Within LDA, SnPtS$_{4}$ (C2/m) is found to have a calculated band gap of 0.59 eV.
Within SevenNet-0 (machine-learned potential), neutral P$_\text{Al}$ in ordered In$_{0.5}$Al$_{0.5}$P (P-4m2) (32-atom supercell, elemental reference states) is found to have a defect formation energy of 1.77 eV.
The (110) facet of gadolinium orthovanadate (GdVO$_{4}$) (I4$_{1}$/amd) (t$_{film}$ = 7.7 Å) was studied in CHGNet 0.3.0 (machine-learned potential), where its surface energy equals 0.56 J/m2.
Within GGA-PBEsol, neutral Ge$_\text{C}$ (site 2 of 2) in ordered Si$_{1.5}$Ge$_{0.5}$C (P3m1) (cell size N$_{atoms}$ = 24) is found to have a largest shift of a host atom of 0.420 Å.
A two-dimensional crystal of Si$_{2}$GeP$_{3}$ was studied in GGA-PBEsol (remark: doubtful: the result may have an error that comes from the set-up or the analysis), where its electron affinity equals 4.06 eV.
Within HSE06+D3(BJ), In$_{3}$P$_{2}$Sb(100) (I-4m2) (t$_{film}$ = 8.6 Å) is found to have a calculated band gap of 1.41 eV.
Within GGA-PBEsol, MgHfAs$_{2}$ (I-42d) is found to have a hole mass (harmonic mean over directions) of 1.232 m_e, a shear modulus (Hill average) of 10.62 GPa, a Young's modulus (Hill average) of 29.99 GPa, an elastic constant C11 of 69.58 GPa, an elastic constant C12 of 49.76 GPa and an elastic constant C13 of 51.91 GPa.
ordered Hf$_{0.25}$Zr$_{0.25}$Ti$_{0.5}$O$_{2}$ (I-4m2) was studied in GGA-PBE, where its highest zone-centre vibration of the computed cell equals 883.9 cm⁻¹.
Within GGA-PBEsol, MgCoF$_{4}$ (Cmmm) is found to have an energy of formation of -2.55 eV/atom.
The (11-20) surface of InGa2Al2As5 (R3m) (8.2 Å film) was studied in HSE06+D3(BJ), where its calculated band gap equals 1.77 eV.
Neutral N$_\text{i}$ in SrAuSi$_{3}$ (I4mm) (biaxial ε$_{∥}$ = +0.75%, (001) plane in the ordered lattice's basis, cell size 25 atoms, μ$_{i}$ at pure-element values) was studied in GGA-PBEsol, where its defect formation energy equals -0.20 eV.
GaBP$_{2}$(11-20) (P3m1) (t$_{film}$ = 8.8 Å) was studied in PBE+D3(BJ) (remark: doubtful: it includes the strain energy of another functional's geometry), where its surface energy equals 0.69 J/m2.
A neutral Al vacancy in InGa2AlO6 (R3) (40-atom cell) was studied in GGA-PBEsol, where its net spin moment of the cell equals 3 μB and its largest spin moment on one atom equals 0.297 μB.
Within r²SCAN, Zr$_{3}$SnO$_{8}$ (I-42m) is found to have a volume of 11.4 Å³/atom.
ordered Ga$_{0.5}$ScAl$_{0.5}$BN$_{3}$ (Cm) was studied in GGA-PBE (remark: doubtful: the cell and its end members may not have kept one structure), where its energy of mixing from GaAl3B2N6 and GaSc3B2N6 in the Cm structure equals 16.30 meV/atom.
Within GGA-PBEsol, the (0001) surface of Li2MnO2 (P-3m1) (15.7 Å film) is found to have an ionization energy of 1.67 eV.
Within GGA-PBEsol, neutral Zr$_\text{Hf}$ in ordered Hf$_{0.5}$Zr$_{0.5}$O$_{2}$ (P-4m2) (cell size N$_{atoms}$ = 24) is found to have a mean outward shift of the defect site's first shell of neighbours of 0.022 Å and a largest shift of a host atom of 0.022 Å.
Within BLYP, the (0001) surface of WRh3 (P63/mmc) (6.5 Å film) is found to have a density of states within about 0.2 eV of the Fermi level of 1.389 states/eV per atom.
Within PET-OMAD-S (machine-learned potential), Hf$_{2}$TaC$_{3}$ (Immm) is found to have a lowest optical phonon at the zone centre (negative if imaginary) of 138.0 cm⁻¹.
Within GGA-PBEsol, Ru3Pt (Pm-3m) is found to have a density of states within about 0.4 eV of the Fermi level of 1.021 states/eV per atom, a Drude plasma energy (mean over directions) of 8.927 eV, a resistivity times mean free path, ρλ (mean over directions) of 4.056 10⁻¹⁶ Ω m² and an energy of mixing from Pt and Ru in the Fm-3m structure of -32.39 meV/atom.
Within r²SCAN, Ga$_\text{Sn}$ in ordered MgSn$_{0.5}$Si$_{0.5}$O$_{3}$ (R3) (site fraction 1/4) is found to have a net spin moment of the cell of 1 μB and a largest spin moment on one atom of 0.107 μB.
Within optB86b-vdW, PdTa$_{2}$Se$_{5}$ (Cmcm) is found to have a density of states within about 0.4 eV of the Fermi level of 0.256 states/eV per atom.
Within Stillinger-Weber (force field), ordered Cd$_{0.75}$Zn$_{0.25}$Te$_{0.75}$S$_{0.25}$ (R3m) is found to have a transverse speed of sound in a polycrystal of 2.012 km/s and an elastic Debye temperature of 215.3 K.
spinel ZnCr$_{2}$Se$_{4}$ was studied in RPBE, where its net moment equals 0.86 μB/atom. Measurements on it find a saturation moment per atom of 0.8571 μB (spinel, 2 K, magnetisation).